Simulation summary

compound	symmetry	system	functional	result	lab value
NbNi2As3	Pnma	-	r²SCAN+rVV10	ΔHf -0.45 eV/atom	-
Ho2CrO2S4	P21/c	-	r²SCAN+rVV10	atomic volume 16.4 A^3/atom	-
nickel chromate	Cmcm	-	r²SCAN+U	volumetric mass density 4.19 g/cm³; signed distance to the hull of all other phases (positive above) -105 meV atom⁻¹	-
InZr3N5	Cmcm	-	r²SCAN+rVV10	computed minimum direct band gap 0.71 eV	-
Ga4O5	C2/m	-	r2SCAN	atomic volume 11.7 A^3/atom	-
Ti2Mn3Al	C2/m	(021) surface	r2SCAN	surface energy σ 1.82 J m⁻²	-
WFeB	Pnma	no spin	r2SCAN	G 177 GPa; Young's modulus of elasticity 455 GPa	-
EuTiCr3As5	P6_3mc	-	r2SCAN	atomic volume 18.7 A^3/atom	-
ErFeZn2	C2	-	r2SCAN	atomic volume 16.7 A^3/atom	-
AgAuCF6	P1	-	r²SCAN+rVV10	ΔHf -1.47 eV/atom	-
thulium monotelluride	I4_1md	-	r2SCAN	atomic volume 28.0 A^3/atom	TmTe (Fm-3m): volume 31.82 Å³/atom (diffraction)
Nb2Cr3C4	R-3m	(10-17) slab	r2SCAN	surface energy σ 1.84 J m⁻²	-